First-principles data

With PET-OMAD-S (machine-learned potential), we obtain for NbZrHfN2 [R3m] a bulk modulus B_0 of 213 GPa.
With GGA-PBEsol, we obtain for BiAgCuO3 [Pc] a bulk modulus B_0 of 76 GPa.
Calculations on Mg5Zn2O7 [Immm] with SevenNet-l3i5 (machine-learned potential) yield a bulk modulus B_0 of 150 GPa.
With r²SCAN, we obtain for Mo5Nb [C2/m] a bulk modulus B_0 of 257 GPa.
With GGA-PBEsol, we obtain for BiTl5Te4 [C2/m] a bulk modulus B_0 of 26 GPa.
Calculations on Cu3Rh3Ir [P6_3/m] with PET-MAD-S 1.6 (machine-learned potential) yield a bulk modulus B_0 of 208 GPa.
With PET-OMAD-S (machine-learned potential), we obtain for Pd2PtIrGe4 [Pm] a bulk modulus B_0 of 155 GPa.
Calculations on HgZn3SSeTe2 [Fmm2] with PET-OMat-S (machine-learned potential) yield a bulk modulus B_0 of 46 GPa.
Calculations on CsAsH [C2/m] with PET-OMAD-S (machine-learned potential) yield a bulk modulus B_0 of 10 GPa.
Calculations on In2Pd [Fddd] with GGA-PBEsol yield a bulk modulus B_0 of 97 GPa.
With MACE-MPA-0 (machine-learned potential), we obtain for Sc2Ca2Sb2P [I4/mmm] a bulk modulus B_0 of 52 GPa.
With GGA-PBEsol, we obtain for PdRa2O3 [Immm] a bulk modulus B_0 of 92 GPa.
With PET-OMat-S (machine-learned potential), we obtain for Ti2WO6 [P-31m] a bulk modulus B_0 of 214 GPa.
Calculations on MoPt6Ni5 [Immm] with PET-OMat-S (machine-learned potential) yield a bulk modulus B_0 of 221 GPa.
Experiment gives Bi2Te3 (alpha, rhombohedral tetradymite, R-3m) a bulk modulus of 32.5 GPa. Calculations on Bi2Te3 [Cm] with GFN1-xTB (tight binding) yield a bulk modulus B_0 of 60 GPa.
Calculations on IrMo2ReTa4 [Pmmm] with r²SCAN yield a bulk modulus B_0 of 269 GPa.
With MACE-MPA-0+D3(BJ) (machine-learned potential), we obtain for MgCs2Br4 [I4/mmm] a bulk modulus B_0 of 18 GPa.
With MACE-MPA-0 (machine-learned potential), we obtain for Co3Ti2Y [P4/mmm] a bulk modulus B_0 of 125 GPa.
Calculations on Y4Ba2Se5S [C2/m] with SevenNet-l3i5 (machine-learned potential) yield a bulk modulus B_0 of 60 GPa.
With PET-OMat-S (machine-learned potential), we obtain for FeMoTi2 [P4/mmm] a bulk modulus B_0 of 174 GPa.
With MACE-MPA-0+D3(BJ) (machine-learned potential), we obtain for CdGa4Sb4S [R3m] a bulk modulus B_0 of 54 GPa.
Calculations on Pt4Ru4Mo4WTa3 [Immm] with GGA-PBEsol yield a bulk modulus B_0 of 296 GPa.
With HSE, we obtain for Al2CuMo [P4/mmm] a bulk modulus B_0 of 157 GPa.
Calculations on CaZr2TeO8 [Cmmm] with MACE-MPA-0 (machine-learned potential) yield a bulk modulus B_0 of 154 GPa.